Simulation summary

HSE gives Ta$_{2}$Al$_{3}$Sn (Fmmm, No. 69) a density of states within about 0.4 eV of the Fermi energy of 0.256 states/eV per atom and a maximum phonon frequency at Γ (simulation cell) of 368.3 1/cm.

SevenNet-0 (machine-learned potential) gives Tl3H2F (I4/mmm) an average volume per atom of 23.8 Å^3/atom.

GGA-PBEsol predicts that Ti$_{6}$C$_{5}$ (C2/m, No. 12) has a formation energy per atom of -0.94 eV atom⁻¹.

DFT-LDA predicts that ZrZnGa$_{2}$ (P4/mmm, No. 123) has a density of states within about 0.2 eV of the Fermi energy of 0.259 states/eV per atom and an average v$_{F}$ of 8.615 10⁵ m/s.

GGA-PBEsol predicts that ordered LaAl$_{0.75}$Ga$_{0.25}$O$_{3}$ (P-1, No. 2) has a calculated E$_{g}$^dir of 3.977 eV.

r²SCAN gives ordered In$_{0.25}$Al$_{0.75}$As$_{0.25}$Sb$_{0.75}$ (P3m1, No. 156) (constrained to the InGa$_{3}$AsSb$_{3}$ lattice) (remark: without LO-TO splitting) an ω$_{max}$(Γ) of 352 1/cm.

PBEsol+SOC gives Zr2CuHg (P4/mmm) a density of states within about 0.2 eV of the Fermi energy of 0.949 states/eV per atom.

HSE predicts that BaAgIn$_{2}$Ge (Imm2, No. 44) has a lowest optical phonon frequency at Γ (imaginary shown as negative) of 27.30 1/cm.

PET-OMAD-S (machine-learned potential) gives Ti$_{3}$NbAl$_{4}$ (C2/m, No. 12) (remark: without LO-TO splitting) an ω$_{max}$(Γ) of 332 1/cm.

r²SCAN+rVV10 gives hexagonal GeSb4Te7 (P-3m1) (-0.75% uniaxial strain along [11-20]) a strain energy per atom of 0.357 meV/atom and a uniaxial tensile stress (negative in compression) of -0.479 GPa.

r²SCAN predicts that Sr$_{2}$Ga$_{2}$Al (Immm, No. 71) has an electron-phonon resistivity at 300 K of 56.0 μΩ·cm.

SOGGA gives W$_{2}$CuPt (P4/mmm, No. 123) an average volume per atom of 14.3 Å^3/atom.

WC predicts that Ir$_{2}$MgAl (P4/mmm, No. 123) has a calculated band-gap energy of 0.00 eV.

r²SCAN gives WMoGa (I4mm, No. 107) (constrained to the TaMoGa lattice) a density of states within about 0.2 eV of the Fermi energy of 0.812 states/eV per atom, an average v$_{F}$ of 3.817 10⁵ m/s, an isotropically averaged Drude plasma energy of 5.303 eV, a Drude ħω_p (ab-plane component) of 4.814 eV, a Drude ħω_p (c-axis component) of 6.165 eV and a mean ρ$_{0}$ × λ over crystal directions of 8.960 10⁻¹⁶ Ω m².

mBEEF predicts that ordered BaGa$_{0.5}$Al$_{0.5}$ (R3m, No. 160) (under biaxial strain of +4.5% in the (0001) plane) (remark: doubtful) has an average v$_{F}$ of 2.503 10⁵ m/s.

r²SCAN gives perovskite-type RbTaO$_{3}$ a lattice parameter along the a axis of 4.033 Å, a ρ$_{calc}$ of 7.961 g/cm3 and an average nearest-neighbour interatomic distance of 2.183 Å. In experiments on it, a = 4.041 Å (300 K, synchrotron powder XRD).

SOGGA gives YAgCuIn (Imm2, No. 44) a density of states within about 0.4 eV of the Fermi energy of 0.359 states/eV per atom.

SevenNet-0 (machine-learned potential) predicts that YZnSn2 (P4/nmm) has a lowest optical phonon frequency at Γ (imaginary shown as negative) of 17.24 1/cm.

GGA-PBEsol gives ordered Sn$_{0.25}$Si$_{0.625}$Ge$_{0.125}$ (Pm, No. 6) a Voigt–Reuss–Hill shear modulus of 43.73 GPa, a modulus of elasticity (Hill average) of 108.8 GPa, a maximum phonon frequency at Γ (simulation cell) of 453.0 1/cm, a mixing enthalpy with respect to R3m SnGe$_{3}$ and R3m SnSi$_{3}$ of 9.260 meV/atom, a Poisson's ratio (Voigt–Reuss–Hill average) of 0.244 and a Vickers hardness H$_{V}$ from an empirical formula of 6.603 GPa.

HSE predicts that SrHgSn (P63mc) (+2% uniaxial strain along [0001]) has an average volume per atom of 29.5 Å^3/atom.

HSE predicts that Zn$_{4}$Hf$_{3}$SnO$_{12}$ (P-1, No. 2) has a calculated band-gap energy of 4.27 eV.

HSEsol gives ordered Sr$_{0.5}$Ca$_{0.5}$O (I4$_{1}$/amd, No. 141) (+3% [110] uniaxial strain) a calculated E$_{g}$^dir of 4.838 eV.

r²SCAN gives MnTiF6 (Fm-3m) (-1% uniaxial strain along [111]) a lowest optical phonon frequency at Γ (imaginary shown as negative) of -41.69 1/cm.

RS-DDH+SOC gives ordered Cd$_{0.5}$Zn$_{0.5}$S$_{0.5}$Se$_{0.5}$ (P-4m2, No. 115) (constrained to the MgZnSSe lattice) a calculated E$_{g}$^dir of 2.287 eV. As measured, Cd0.5Zn0.5S0.5Se0.5 (wurtzite, P63mc) has a band gap of 2.43 eV (film, 300 K, optical transmission).

GGA-PBEsol gives SrTi$_{2}$Ir$_{3}$ (P4/mmm, No. 123) (remark: without LO-TO splitting) an ω$_{max}$(Γ) of 326 1/cm.

SCAN+rVV10 gives ordered Ba$_{0.5}$Sr$_{0.5}$PtGa (P-3m1, No. 164) a density of states within about 0.2 eV of the Fermi energy of 0.552 states/eV per atom.

r²SCAN predicts that HfWO$_{4}$ (I4$_{1}$md, No. 109) has a formation energy per atom of -2.75 eV atom⁻¹.

SevenNet-0+D3(BJ) (machine-learned potential) predicts that Cs2AgBiCl6 double perovskite (Fm-3m) has an average volume per atom of 31.6 Å^3/atom. Measurements on it find a volume of 31.43 Å³/atom (293 K, diffraction).

HISS gives MgHfFe$_{4}$ (F-43m, No. 216) (remark: doubtful) a lowest optical phonon frequency at Γ (imaginary shown as negative) of -301.8 1/cm.

HISS predicts that NbZr$_{2}$Zn$_{3}$ (P4/mmm, No. 123) has an average volume per atom of 17.6 Å^3/atom.

PET-OMAD-S (machine-learned potential) predicts that Sr$_{3}$SeTe$_{2}$ (P-3m1, No. 164) (remark: without LO-TO splitting) has an ω$_{max}$(Γ) of 164 1/cm.

r²SCAN gives NiPt$_{5}$Fe$_{2}$ (I4/mmm, No. 139) (under biaxial strain of -1.2% in the (001) plane) a net magnetization of 1.22 μB per atom.